| crystal | space group | system | functional | remark | result | experiment |
|---|---|---|---|---|---|---|
| CdAlTlTe₄ | I-4 | - | DFT (LDA) | doubtful | mean electron mass 0.18 m_e | - |
| orthorhombic tridymite (silica) | C222₁ | ε_[100] = +0.75%, uniaxial | PET-OMAD-S (machine-learned potential) | - | volume 16 Å³/atom | unstrained SiO2 (C2221): volume = 15.08 Å³/atom (diffraction) |